Simulation summary

Calculations on MoRuAs2 (Pmn21) with DFT (r2SCAN) yield a K0 of 179 GPa. With DFT (r2SCAN), we obtain for AgCdP7 (P321) a volume of 27.8 A^3/atom. Calculations on TaMnSi (Pnma) with DFT-PBE yield a ΔEf of -0.57 eV/atom. With r2SCAN+rVV10, we obtain for Cs2Rb5In2Br9 (Amm2) a calculated density of 3.47 g/cm³, an energy above the convex hull of competing phases of 87 meV atom⁻¹ and a cohesive energy of the solid of 2.99 eV/atom. Measurements on Cs2SnGeI6 (alloy, R3m) find a band gap of 1.5 eV (film, optical absorption). Calculations on Cs2SnGeI6 (Fm-3m) with hybrid DFT (HSE06) yield a computed minimum vertical gap between the valence and conduction bands of 0.75 eV. With hybrid DFT (HSE06), we obtain for CsHSO4·H2O (P2_1) a computed minimum vertical gap between the valence and conduction bands of 7.34 eV. With DFT (r2SCAN), we obtain for Ti2VMnAs2 (P-4m2) a ΔEf of -0.76 eV/atom. Calculations on TlCuZnSe2 (I-4m2) with DFT (r2SCAN) yield a magnetization M of 0.00 μB per atom. Calculations on NaNbSe2 (R3m) with DFT (r2SCAN) yield a ΔEf of -1.19 eV/atom. Calculations on La2CuZrO6 (P2_1/c) with r2SCAN+rVV10 yield a maximum atomic magnetic moment μ_max of 0.54 Bohr magnetons, a net magnetization of 0.00 T and a lowest energy among non-FM spin configurations, referenced to FM of -108.6 meV per magnetic atom. Calculations on RaCoCrO4 (Cc) with DFT (r2SCAN) yield a volume of 16.3 A^3/atom. Calculations on KCaP (F-43m) with r2SCANh yield a volume of 30.8 A^3/atom. Calculations on NiMnCl4 (Fdd2) with r2SCAN+U yield a max. AM spin splitting of 0.35 eV, an average AM spin splitting of 0.062 eV and an energy of the lowest non-altermagnetic order relative to the lowest altermagnetic order of 17.1 meV per magnetic atom. With r2SCAN+rVV10, we obtain for CsPbBiBr6 (P2_1/m) a volume of 35.8 A^3/atom. In the lab, TiO2 (phase not stated) shows a shear modulus of 112 GPa (298 K, isotropic average from single-crystal elastic constants) and a Young's modulus of 280 GPa (typical, dense ceramic). Calculations on TiO2(B) with r2SCAN+rVV10 yield a shear modulus G of 67 GPa and a tensile modulus of 182 GPa. Measurements on CrVO4 (Cmcm) find a volume of 11.38 Å³/atom (diffraction). Calculations on CrVO4 (Cmmm) with r2SCAN+U yield a volume of 9.7 A^3/atom.